We ran r2SCANh on the point defect Zn(Tl) in Tl2CrFeF6 (I4/mmm, #139) (1 in 6) and found that its calculated widest gap near the Fermi level is 1.278 eV, its calculated gap between filled and empty levels is 0.000 eV, its net spin moment of the cell is 23 μB and its largest spin moment on one atom is 3.735 μB. When the neutral point defect V(Sb) (site 2 of 2) in GeSb2Se4 (R3m, #160) (28-atom cell) is calculated with rev-vdW-DF2, the calculated widest gap near the Fermi level is 0.264 eV and the calculated gap between filled and empty levels is 0.000 eV. We ran HSE06 on Se substituting for P (next to 4 Al) in InAl4P5 (I-4) (1 in 15) and found that its calculated widest gap near the Fermi level is 2.338 eV and its calculated gap between filled and empty levels is 0.000 eV. We ran r2SCAN on β-TeO3 (remark: doubtful: two programs disagree under PBEsol) and found that its calculated widest gap near the Fermi level is 1.941 eV and its calculated gap between filled and empty levels is 1.941 eV. As measured, it has a band gap of 3.25 eV (VF3-type rhombohedral (phase I, beta-TeO3), powder). When the point defect Si(Ge) in Na2BeGeSe4 (I-4, #82) (1 in 4) is calculated with r2SCAN, the calculated widest gap near the Fermi level is 2.460 eV and the calculated gap between filled and empty levels is 2.460 eV. We ran HSE06 on the neutral point defect V(O) in AcScTeO6 (P312, #149) (27-atom cell) and found that its calculated widest gap near the Fermi level is 3.637 eV and its calculated gap between filled and empty levels is 3.637 eV. We ran r2SCAN on the neutral point defect V(Te) in RuSeTe (P213, #198) (24-atom cell) and found that its calculated widest gap near the Fermi level is 0.209 eV and its calculated gap between filled and empty levels is 0.209 eV. We ran HSE06 on La substituting for Gd in M-type GdTaO4 (C2/c) (1 in 4) and found that its calculated widest gap near the Fermi level is 5.584 eV, its calculated gap between filled and empty levels is 5.584 eV, its net spin moment of the cell is 21 μB and its largest spin moment on one atom is 6.940 μB. When BeZnSn2As4 (I-4, #82) is calculated with vdW-DF3-opt2, the calculated widest gap near the Fermi level is 0.320 eV and the calculated gap between filled and empty levels is 0.320 eV. We ran HSE06 on the point defect Rh(Nb) in ilmenite LiNbO3 (1 in 8) and found that its calculated widest gap near the Fermi level is 2.174 eV, its calculated gap between filled and empty levels is 1.530 eV, its net spin moment of the cell is 2 μB and its largest spin moment on one atom is 1.142 μB. Experiment gives undoped LiNbO3 (ferroelectric, R3c) an optical gap of 3.78 eV (direct, optical absorption). We ran LDA on the point defect O(N) (site 3 of 4) in ordered Sc0.75In0.25N (Cmmm, #65) (1 in 16) and found that its calculated widest gap near the Fermi level is 0.689 eV and its calculated gap between filled and empty levels is 0.000 eV. We ran mBEEF on Sc3In3Al2N8 (P3m1, #156) and found that its calculated widest gap near the Fermi level is 2.117 eV and its calculated gap between filled and empty levels is 2.117 eV. When Ir substituting for Sn (site 1 of 2) in SnS2 (R-3m) (1 in 12) is calculated with HSE06+D3(BJ), the calculated widest gap near the Fermi level is 1.422 eV, the calculated gap between filled and empty levels is 0.376 eV, the net spin moment of the cell is 1 μB and the largest spin moment on one atom is 0.468 μB. Measurements on undoped SnS2 (P-3m1) find a band gap of 2.14 eV (300 K, optical absorption). When Bi2O2Se (I4/mmm, #139) is calculated with r2SCAN+rVV10, the calculated widest gap near the Fermi level is 0.836 eV and the calculated gap between filled and empty levels is 0.836 eV. We ran PBEsol on InGaAlP3 (Pm, #6) and found that its calculated widest gap near the Fermi level is 1.364 eV and its calculated gap between filled and empty levels is 1.364 eV. When As substituting for N (next to 2 Sc and 4 Y) in Y3Sc2InN6 (P2/m) (1 in 12) is calculated with r2SCAN, the calculated widest gap near the Fermi level is 0.821 eV and the calculated gap between filled and empty levels is 0.821 eV.